1. Ba1 O6 Sr1 Zr2 (space group P4/mmm, no. 123): rigid-ion Morse (force field) atomic volume 14.6 A^3/atom
2. C2 Ge1 Si3 (space group I-4m2, no. 119): DFT (PBEsol) atomic volume 13.1 A^3/atom
3. Ag1 Cu1 O1 (space group Cmme, no. 67): MACE-MPA-0 (machine-learned potential) (remark: doubtful: it relaxed to a cell whose proportions differ from the given one's by over 8%) atomic volume 15.8 A^3/atom
4. Cl3 Cs2 I3 Ni2 (space group Cm, no. 8), under uniaxial strain of -0.5% in the [001] direction: DFT (PBE) atomic volume 34.9 A^3/atom
5. spinel MgGa2O4 (space group Fd-3m), -2% biaxial strain in the (001) plane: DFT (PBEsol) atomic volume 10.3 A^3/atom
6. Ag1 Al1 Co1 (space group P3m1, no. 156), under biaxial strain of +2.4% in the (0001) plane: DFT (r2SCAN) atomic volume 14.9 A^3/atom
7. C3 N1 Nb4 (space group Pm-3m, no. 221): PET-MAD-S 1.6 (machine-learned potential) atomic volume 11.3 A^3/atom
8. Ga4S3Te3 (space group C2/m), at 3 GPa: r²SCAN+D3(BJ) atomic volume 22.0 A^3/atom
9. N3 Sc2 Y1 (space group Immm, no. 71): PET-OMAD-S (machine-learned potential) atomic volume 12.2 A^3/atom
10. C3 Si5 (space group P-43m, no. 215): DFT (PBEsol) atomic volume 12.5 A^3/atom
11. O3 Os1 (space group Pm-3m, no. 221): DFT (PBEsol) (remark: doubtful: two programs disagree under PBEsol) atomic volume 13.1 A^3/atom
12. MgSn3O4 (space group Cm), +1.2% uniaxial strain along [001]: SevenNet-l3i5+D3(BJ) (machine-learned potential) (remark: doubtful: it relaxed to a cell whose proportions differ from the given one's by over 8%) atomic volume 15.6 A^3/atom
13. Hg1 In3 Mn1 Tb1 (space group Cmcm, no. 63): DFT (PBE) atomic volume 23.3 A^3/atom
14. chalcopyrite ZnSnAs2: PET-OMat-S (machine-learned potential) atomic volume 26.3 A^3/atom [observed: volume 25.04 Å³/atom (diffraction)]
15. B1 La1 O6 Sc2 (space group R32, no. 155): DFT (PBE) atomic volume 12.3 A^3/atom
16. rock-salt RbF: PBE+SOC atomic volume 23.4 A^3/atom [observed: volume 22.43 Å³/atom (diffraction)]
17. O6 Pb1 Sr2 Ti1 (space group Amm2, no. 38), under 12 GPa pressure: MACE-MPA-0 (machine-learned potential) atomic volume 13.1 A^3/atom
18. O8 Ti3 Zr1 (space group C222, no. 21), under biaxial strain of -2.4% in the (100) plane: GFN1-xTB (tight binding) atomic volume 10.5 A^3/atom
19. Co5 Ru1 (space group P-3m1, no. 164), under biaxial strain of -2.4% in the (0001) plane: SevenNet-l3i5 (machine-learned potential) atomic volume 11.2 A^3/atom
20. In2O (space group Pn-3m): DFT (PBE) atomic volume 23.0 A^3/atom
21. O4 Si1 Sn1 (space group I-4, no. 82): MACE-MPA-0 (machine-learned potential) atomic volume 18.6 A^3/atom
22. Ge3 Sn1 (space group P-6m2, no. 187), under biaxial strain of -1% in the (0001) plane: DFT (r2SCAN) atomic volume 25.4 A^3/atom
23. In2Al2AsSb3 (space group R3m): DFT (LDA) atomic volume 29.5 A^3/atom
24. Hf1 Se8 Zr3 (space group P-43m, no. 215), under 2 GPa pressure: DFT (LDA) atomic volume 22.3 A^3/atom
25. Ba1 O6 Sr1 Ti2 (space group P4/mmm, no. 123): rigid-ion Morse (force field) atomic volume 12.4 A^3/atom
26. O2 Si1 (space group P6_322, no. 182), under 2 GPa pressure: PBEsol+D3(BJ) atomic volume 14.2 A^3/atom [observed: O2 Si1 (P3221) at ambient pressure: volume 12.54 Å³/atom (diffraction)]
27. Mo2 S3 Se1 (space group P3m1, no. 156): GFN1-xTB (tight binding) (remark: doubtful: it relaxed to a cell whose proportions differ from the given one's by over 8%) atomic volume 18.5 A^3/atom
28. In3 N1 P2 (space group P3m1, no. 156): DFT (PBEsol) atomic volume 21.9 A^3/atom
29. hcp W: DFT (PBEsol) atomic volume 16.1 A^3/atom [observed: W (Im-3m): volume 15.85 Å³/atom (298 K, diffraction)]
30. As1 B2 N1 (space group P3m1, no. 156), under 2 GPa pressure: rev-vdW-DF2 atomic volume 10.6 A^3/atom
31. S3 Se5 W4 (space group P3m1, no. 156), P3m1-ordered, unlike-pair fraction 30%: GFN1-xTB (tight binding) atomic volume 18.0 A^3/atom
32. CsK2MnF5 (space group P4/mbm): PBE+U atomic volume 20.1 A^3/atom